CuFeSe2 (space group No. 115)
functional: r2SCAN+rVV10
remark: not the ground state
average volume per atom: 20.8 Å^3/atom
experiment: CuFeSe2 (P-42c): volume 21.12 Å³/atom (diffraction)

HgBiP (space group P3m1)
functional: DFT-PBEsol
N(E) within ~0.2 eV of EF: 0.318 states/eV per atom
polycrystalline shear modulus in the Voigt-Reuss-Hill approximation: 17.98 GPa
polycrystalline Young's modulus (Hill): 47.09 GPa
elastic constant C11: 79.81 GPa
elastic constant C12: 21.18 GPa
elastic constant C13: 31.00 GPa